Calculated properties

| compound | space group | system | method | remark | result | experimental value |
|---|---|---|---|---|---|---|
| GaZn3PAs2 | P-6m2, No. 187 | - | r²SCAN | - | density 5.327 g/cm³; mean distance to the nearest neighbour 2.455 Å; lattice constant a 3.899 Å; lattice constant c 10.58 Å; mean distance from the Ga site to its 6 nearest neighbours 2.855 Å | - |
| WMoS2Se2 | P-6m2 | -1% uniaxial strain along [1-100] | GGA-PBE | - | hole mass (harmonic mean over directions) 0.773 m_e | - |
| wurtzite zinc selenide | P6_3mc, No. 186 | wurtzite starting geometry | SevenNet-0+D3(BJ) (machine-learned potential) | - | elastic constant C44 19.50 GPa; Poisson's ratio (Hill average) 0.343; longitudinal speed of sound in a polycrystal 4.224 km/s; transverse speed of sound in a polycrystal 2.065 km/s; elastic Debye temperature 243.6 K | ZnSe (F-43m): longitudinal speed of sound = 4.27 km/s (298 K), transverse speed of sound = 2.46 km/s; ZnSe (sphalerite, F-43m): Poisson's ratio = 0.28 (CVD material); ZnSe (zincblende, F-43m): Debye temperature = 271 K (calorimetric, low-temperature limit) |
| SnCdCu2O4 | P4mm, No. 99 | - | rev-vdW-DF2 | - | volume 14.1 Å³ per atom | - |
| bcc iron | - | - | GGA-PBE | - | largest spin moment on one atom 2.201 μB | ordered moment = 2.2 μB (for Fe, neutron scattering) |
| MgGePb2N4 | C2, No. 5 | - | LDA | - | density of states within about 0.4 eV of the Fermi level 0.215 states/eV per atom | - |
| PtCo2Ni | P4/mmm | - | MACE-MPA-0 (machine-learned potential) | - | energy of formation -0.06 eV per atom | - |
| AlGaO3 | Pmn2_1, No. 31 | -1% equibiaxial strain in (001) | LDA | - | mean electron mass 0.39 electron masses | - |
| ZnCdSeTe | R3m, No. 160 | +0.8% equibiaxial strain in (0001) | GGA-PBE | without LO-TO splitting | top optical phonon 194 cm⁻¹ | - |
| δ1-molybdenum mononitride | - | - | PW91 | - | density of states within about 0.2 eV of the Fermi level 0.561 states/eV per atom; mean Fermi velocity 6.131 10⁵ m/s | - |
| PtZrS4 | P2/m, No. 10 | +1% [001] uniaxial strain | MACE-MPA-0+D3(BJ) (machine-learned potential) | - | energy relative to the unstrained cell 0.473 meV/atom; uniaxial stress, positive in tension 0.731 GPa | - |
| LuLaH6 | R-3m, No. 166 | - | PBE+D3(BJ) | doubtful | density of states within about 0.2 eV of the Fermi level 0.051 states/eV per atom | - |
| Y2GeSiO7 | Cm, No. 8 | +1% [001] uniaxial strain | MACE-MPA-0+D3(BJ) (machine-learned potential) | - | volume 13.8 Å³ per atom | - |
| Cd2SeTe | - | free-standing 2D crystal | MACE-MPA-0 (machine-learned potential) | - | energy of formation -0.35 eV per atom | - |
| PbTlMg10 | C2, No. 5 | - | PET-MAD-S 1.6 (machine-learned potential) | - | volume 23.2 Å³ per atom | - |
| ZrSiO4 | P21 | - | GGA-PBEsol | - | mean distance from the Si site to its 7 nearest neighbours 2.073 Å | - |